Q: What does HSE06 with independent particles give for rhombohedral Pb3Lu2O6 in R-3c (wavelength: 193)?
A: The α at 193 nm based on the HSE06 electronic structure is 71.40 per μm, the independent-particle optical dielectric constant from the HSE06 band structure is 4.92 and the Vd (HSE06 bands) is 18.9.

Q: What does HSE06 with independent particles give for ZnGa2Te4 in I-42m (wavelength: 193)?
A: The α at 193 nm based on the HSE06 electronic structure is 153.02 per μm and the independent-particle optical dielectric constant from the HSE06 band structure is 8.28.

Task: estimate the HSE06 with independent particles result for delafossite AgScO2 (wavelength: 193).
Answer: α at 193 nm based on the HSE06 electronic structure 59.75 per μm, independent-particle optical dielectric constant from the HSE06 band structure 4.54 and Vd (HSE06 bands) 18.6

Task: estimate the HSE06 with independent particles result for rhombohedral barium hexafluoronickelate(IV) in R-3m (wavelength: 193).
Answer: α at 193 nm based on the HSE06 electronic structure 19.41 per μm, independent-particle optical dielectric constant from the HSE06 band structure 2.94 and Vd (HSE06 bands) 20.2

Task: estimate the HSE06 with independent particles result for alpha-HgS in P3121 (wavelength: 193).
Answer: α at 193 nm based on the HSE06 electronic structure 116.62 per μm and independent-particle optical dielectric constant from the HSE06 band structure 6.30
Experimentally, it has an electronic permittivity of 8.4 (along c, optical measurement below the gap).

Q: What does HSE06 with independent particles give for rhombohedral Bi5GaF6 in R32 (wavelength: 193)?
A: The α at 193 nm based on the HSE06 electronic structure is 119.48 per μm and the independent-particle optical dielectric constant from the HSE06 band structure is 10.04.

Task: estimate the HSE06 with independent particles result for tetragonal LaTa2O5N in P4/mmm (wavelength: 193).
Answer: α at 193 nm based on the HSE06 electronic structure 66.12 per μm and independent-particle optical dielectric constant from the HSE06 band structure 4.99

Task: estimate the HSE06 with independent particles result for TeO2 in Fm-3m (wavelength: 193).
Answer: α at 193 nm based on the HSE06 electronic structure 143.84 per μm and independent-particle optical dielectric constant from the HSE06 band structure 7.46
In experiments on TeO2 (alpha, tetragonal paratellurite, P41212), the electronic permittivity is 5.38 (single crystal, along c, 300 K, FT-IR reflectance).